DFT results

- Sn2Ge2S2TeSe [Pm]: rVV10 (remark: without LO-TO splitting) ω_max(Γ) 246 cm⁻¹
- Sr2Ca2Zn2BiAs3 [Cm]: r2SCAN+D3(BJ)-ATM energy relative to the composition-weighted average of SrCaZnAs₂ and SrCaZnBi₂ in their Cmc21 forms 12.64 meV/atom
- MgTiRhIn [F-43m], on the lattice of MgTiRhAl: HSE06 calculated smallest valence-to-conduction band gap at the same k-point 1.857 eV
- tetragonal Hf₂GaBi₃ intermetallic [P-4m2, tetragonal], under 3 GPa: LDA calculated energy gap 0.0 eV
- MgLu2SnO6 [R-3], on the lattice of MgLa2SnO6: LDA (remark: without LO-TO splitting) ω_max(Γ) 631 cm⁻¹
- tetragonal ordered AgBr₀.₂I₀.₈ [I4/mmm, tetragonal], under biaxial strain of +2% in the (110) plane, other dimensions fixed: CHGNet 0.3.0+D3(BJ) (machine-learned potential) strain energy E_s 4.890 meV/atom, avg. in-plane stress (+ = tension) 1.248 GPa
- monoclinic TaNb₂Ru₆Pt₃ intermetallic [C2/m, monoclinic]: HSE06 electronic density of states near the Fermi level (within about 0.4 eV) 0.472 states/eV per atom, highest Γ-point phonon frequency of the simulation cell 240.3 cm⁻¹
- tetragonal Y₄ZrAl₅ intermetallic [P4/mmm, tetragonal]: PBEsol lowest zone-center optical phonon frequency (negative if imaginary) 71.81 cm⁻¹
- zincblende Si₀.₅Ge₀.₅ [F-43m, cubic], uniaxial [110] strain of +1%, laterally clamped: HSEsol calculated smallest valence-to-conduction band gap at the same k-point 2.369 eV
- orthorhombic ordered GaP₀.₇₅Sb₀.₂₅ [Amm2, orthorhombic]: GFN1-xTB (tight binding) (remark: without LO-TO splitting) ω_max(Γ) 310 cm⁻¹
- hexagonal Mo₃Rh₂Pt intermetallic [P-6m2, hexagonal]: vdW-DF3-opt2 atomic volume 15 Å3/atom
- monoclinic Au₄AgIn intermetallic [C2/m, monoclinic], +0.8% axial strain in the [001] direction: vdW-DF3-opt1 calculated energy gap 0.0 eV
- orthorhombic tungsten diboride (WB₂) [Pmmn, orthorhombic]: r2SCAN bulk resistivity at room temperature 10 μΩ·cm [experiment: WB2 (P63/mmc): resistivity = 23.49 μΩ cm (polycrystal, 295 K, four-point probe)]
- orthorhombic strontium lead titanium oxide SrPbTi₂O₆ [Pmm2, orthorhombic], in the unit cell of CaPbTi₂O₆: DD-RSH-CAM calculated energy gap 4.9 eV [experiment: Pb0.5Sr0.5TiO3 (alloy): optical gap = 3.55 eV (film)]
- trigonal Hg₅ZnSe₂Te₄ [P3m1, trigonal], in the unit cell of Cd₅ZnSe₂Te₄: PBEsol lowest zone-center optical phonon frequency (negative if imaginary) 14.57 cm⁻¹
- GdNiO3 [R-3c]: r2SCAN magnetic moment per atom 1.6 Bohr magnetons per atom [experiment: GdNiO3 (Pnma): saturation moment per atom = 1.5 μB (powder, in a saturating field, 2 K, magnetization to 14 T)]